compound & symmetry & case & theory & result & measured \\
\hline
orthorhombic Fe$_{3}$Pt & #65 & on the lattice of Fe3Ni & GGA-PBEsol & electronic DOS in a window of about ±0.2 eV centered on the Fermi energy 1.006 states/eV per atom; mean carrier speed at the Fermi energy 3.580 10⁵ m/s; spin polarisation near the Fermi level 7.57 %; maximum spin magnetic moment on a single atom 2.187 μ_B; atomic orbital magnetic moment (most magnetic element) 0.045 μ_B & unstrained Fe3Pt (Cu3Au type, Pm-3m): ordered moment = 2.7 μB (for Fe, 4.2 K, atomically ordered) \\
cubic TaPd & #221 & - & RPA@r²SCAN & heat of formation -0.02 eV atom⁻¹ & - \\
Ba3FeSn2O9 & P-3m1 & +1.6% uniaxial strain along [11-20] & r²SCAN & mean atomic volume 13.7 Å³/atom & - \\
monoclinic Ti$_{4}$Mo$_{3}$ & #8 & at 15 GPa & r²SCAN+D3(BJ) & electronic DOS in a window of about ±0.2 eV centered on the Fermi energy 1.033 states/eV per atom & - \\
triclinic C$_{18}$H$_{8}$B$_{2}$N$_{4}$O$_{4}$ & #2 & at 1 GPa & rVV10 & frequency of the lowest Γ-point optical mode (negative values denote imaginary frequencies) 43.28 cm^-1 & - \\
kesterite ZnCu$_{2}$GeSe$_{4}$ & - & - & GGA-PBEsol & mean atomic volume 21.5 Å³/atom & ZnCu2GeSe4 (I-42m): volume = 21.73 Å³/atom (diffraction) \\
tetragonal NaAu$_{5}$Zn & #119 & on the lattice of SrAu5Zn & r²SCAN & computed E$_{gap}$ 0.00 eV & - \\
rhombohedral Nb$_{2}$Fe$_{3}$Ni & #166 & spins parallel & LDA (VWN) & electronic DOS in a window of about ±0.2 eV centered on the Fermi energy 1.071 states/eV per atom; spin polarisation near the Fermi level 27.28 %; maximum spin magnetic moment on a single atom 1.007 μ_B & - \\